In the lab, unstrained Ga2Te3 (defect zincblende, F-43m) shows a band gap of 1.35 eV.
Task: estimate the r2SCAN result for Ga2Te3 [No. 166] (in the In2Te3 lattice).
Answer: theoretical VBM–CBM gap 0.00 eV

Task: estimate the r2SCAN+SOC result for BiCa4TeSBr [No. 119].
Answer: theoretical VBM–CBM gap 1.08 eV

Experimentally, SnS (orthorhombic, Pnma) at ambient pressure has a band gap of 1.1 eV (approximate).
Task: estimate the r2SCAN result for herzenbergite (SnS) (pressure: 1.5 GPa).
Answer: theoretical VBM–CBM gap 0.94 eV

Q: What does HSEsol give for SnCdSe [No. 156]?
A: The theoretical VBM–CBM gap is 0.00 eV.

Task: estimate the vdW-DF-cx result for RhYBC [No. 129].
Answer: theoretical VBM–CBM gap 0.00 eV

Q: What does PBEsol give for SnInAgTi [No. 47] (in the ZrAgInSn lattice)?
A: The theoretical VBM–CBM gap is 0.00 eV.

Q: What does PBEsol give for CdAgLaSb2 [No. 156] (strained +4.5% in shear between [11-20] and [1-100]) (remark: doubtful: the gap is so narrow that the bands may be crossed or inverted)?
A: The theoretical VBM–CBM gap is 0.11 eV.

Q: What does optB88-vdW give for Pt2TiCaGe [No. 119]?
A: The theoretical VBM–CBM gap is 0.00 eV.

Q: What does r2SCAN+SOC give for AuNb [No. 51]?
A: The theoretical VBM–CBM gap is 0.00 eV.

Task: estimate the HSE12s result for Y2ScRh3Ni3In3 [Imm2] (+0.5% biaxial strain in the (010) plane).
Answer: theoretical VBM–CBM gap 0.00 eV

Q: What does M08-SO give for ScTaO4 [C2/c] (-3.6% biaxial strain in the (001) plane)?
A: The theoretical VBM–CBM gap is 8.57 eV.

Task: estimate the N12-SX result for AlInPAs [No. 160].
Answer: theoretical VBM–CBM gap 2.20 eV

Q: What does evGW0@r2SCAN give for SiS2 [No. 20]?
A: The theoretical VBM–CBM gap is 4.52 eV.

Task: estimate the PBEsol result for GaMn [No. 63] (strained +3.6% in shear between [100] and [010]).
Answer: theoretical VBM–CBM gap 0.00 eV

Measurements on ZrSe2 (P-3m1) find a band gap of 1.12 eV (single crystal, optical absorption).
Task: estimate the r2SCAN result for ZrSe2 [No. 11].
Answer: theoretical VBM–CBM gap 0.91 eV

Task: estimate the HSE06 result for Cu6WTi2 [No. 191].
Answer: theoretical VBM–CBM gap 0.00 eV